The (0001) surface plane of InY₃S₆ (R3, #146) was studied in r2SCAN, where its surface energy equals 0.37 J/m².
Within HSE06, InAlO2 (Ima2) is found to have a computed band gap Eg of 1.52 eV.
Ta₃Si₄ (I4/mmm, #139) was studied in r2SCAN, where its volume per atom equals 15.1 Å³ per atom.
Within r2SCAN+rVV10, AgCuMgSiTe4 (I-4) is found to have a ρ_calc of 5.25 g/cm3, a decomposition energy ΔEd (compound minus competing phases) of 28 meV/atom and a cohesive energy (E_coh) of 3.30 eV per atom.
The (001) surface plane of BiZrSc (I4/mmm, #139) was studied in r2SCAN, where its surface energy equals 0.70 J/m².
Within HSE06, V₃Pb₅O₁₂ (P6₃/m, #176) is found to have a computed band gap Eg of 1.32 eV.
SnHfO₄ (I4₁/amd, #141) was studied in r2SCAN, where its formation enthalpy equals -2.56 eV per atom.
Within HSE06+D3, InSbTe₄ (P1̄, #2) is found to have a computed band gap Eg of 0.00 eV.
Within r2SCAN+rVV10, BaZnAsF (P4/nmm) is found to have a maximum M2 (longitudinal acoustic mode) of 22.02 10⁻¹⁵ s³/kg, a max. Brillouin FOM (n⁷p²/ρv) of 161 10⁻⁹ m² s/kg, a pressure dependence of the mean index of refraction d⟨n⟩/dP of -1.01 10⁻³ per GPa and a maximum stress-optic coefficient of 24.47 per TPa.
Within Boltzmann equation in r2SCAN+rVV10, with In's mass set to 27, InY₃Te₂ (Immm, #71) (temperature: 300, mass of: In, mass: 27.0) (remark: without scattering by electrons; metallic, and in good metals electrons carry most of the heat; the lattice part leaves out scattering by electrons, so may be too high) is found to have an orientation-averaged phonon thermal conductivity at 300 K from the Boltzmann transport equation using r²SCAN and a modified mass for one element of 18.85 W/(m·K), a phonon thermal conductivity κph in the highest-κ direction at 300 K, from the Boltzmann equation with r2SCAN and a modified mass for one element of 24.05 W/(m·K), a r2SCAN BTE phonon thermal conductivity κph in the direction of poorest heat conduction at 300 K, with one element assigned a different mass of 16.09 W/(m·K), a r2SCAN-BTE phonon thermal conductivity anisotropy factor (highest/lowest direction) at 300 K after changing the atomic mass of one element of 1.50, an orientationally averaged lattice thermal conductivity κl at 300 K with monoisotopic elements and mass substitution on one species (Peierls–Boltzmann equation, r2SCAN) of 19.29 W/(m·K) and a lattice thermal conductivity along the a axis at 300 K from the Boltzmann transport equation in r2SCAN with the atomic mass of one element changed of 16.41 W/(m·K).
GaNd₃O₆ (Cmc2₁, #36) was studied in r2SCAN, where its maximum directional lattice thermal conductivity at 300 K from the Boltzmann transport equation with r2SCAN equals 5.84 W/(m·K).
Sc5N4 (R-3m) was studied in r2SCAN, where its r2SCAN λ⟨ω²⟩ with spin-orbit correction where applied equals 436 meV² and its ω_log (r2SCAN, with any SOC correction) equals 38.3 meV.
Within r2SCAN, BaCu3Se3 (Pm-3n) is found to have a formation enthalpy of -0.81 eV per atom.
Fe3Si (Fm-3m) was studied in r2SCAN+DMFT at 600 K with a fixed double counting, where its relative change in resistivity for a tenfold reduction in the assumed scattering rate equals 5 %, its DMFT power factor in the paramagnetic state at 600 K equals 1.6 μW/(cm K²) and its DMFT electronic thermal conductivity κe at 600 K equals 8.5 W/(m·K).
Within r2SCAN+rVV10, the (131) surface plane of R-13 (CClF₃) (Cmc2₁, #36) is found to have a surface energy of 0.10 J/m².
Within r2SCAN, Pd₅Sr (P6/mmm, #191) is found to have a modulus of rigidity (G) of 50 GPa and a Young's modulus E of 131 GPa.
GaInZnTe₄ (I4̄, #82) was studied in strained cells' stresses (r2SCAN), where its longitudinal modulus M passed to AMSET equals 57 GPa.
Within r2SCAN, MnAs₂O₆ (P3̄1m, #162) (remark: with a gain too small to trust) is found to have a twist rate of the spin spiral of 520 ° per nm, a real-space periodicity of the spiral magnetic order of 7 Å and an angle away from parallel or antiparallel alignment for the spiral's nearest rotating spins of 68 deg.
Within r2SCAN+U, barium cobalt arsenate (BaCo₂(AsO₄)₂) (R3̄, #148) (remark: the magnetic order is undecided) is found to have a maximum on-site magnetic moment of 2.62 μ_B, a magnetisation μ0M of 0.41 T and an energy by which FM order is favored over the best competing order of 0.0 meV per magnetic atom. When it is measured, the ordered moment is 2.5 μB (single crystal, for Co, 1.8 K, VSM).
Within r2SCAN, Mo₂Ba₃O₉ (R3̄c, #167) is found to have a lattice thermal conductivity κa at 300 K from r2SCAN BTE calculations of 1.08 W/(m·K), a r2SCAN lattice thermal conductivity κL in the b direction at 300 K from the phonon Boltzmann equation of 1.08 W/(m·K), a phonon thermal conductivity along the c axis at 300 K from r2SCAN Boltzmann transport calculations of 1.38 W/(m·K), a thermal-conductivity-weighted median phonon mean free path at 300 K from r2SCAN BTE calculations of 5.9 nm, a Tr(κL)/3 of the isotopically pure material at 300 K (BTE, r2SCAN functional) of 1.19 W/(m·K) and a 4-phonon to total scattering rate ratio for heat-carrying modes (phonon BTE, r2SCAN, 300 K) of 23.3 %.
Within r2SCAN, GaCoMn (P3m1, #156) is found to have a volume per atom of 12.3 Å³ per atom.
Within r2SCAN, Cs2Ba(TeO3)2 (R-3m) is found to have an ε∞ of 3.02, a lowest optical phonon frequency at Γ of 32 cm-1 and an ω_max(Γ) with LO–TO splitting of 764 cm-1.
The (111̄) surface plane of Y₂O₄ (C2/m, #12) was studied in r2SCAN, where its E_vac − E_VBM equals 5.34 eV.
Within perturbation theory (r2SCAN), ilmenite sodium bismuthate(V) is found to have a high-frequency dielectric constant ε∞ used in the AMSET calculation of 4.0.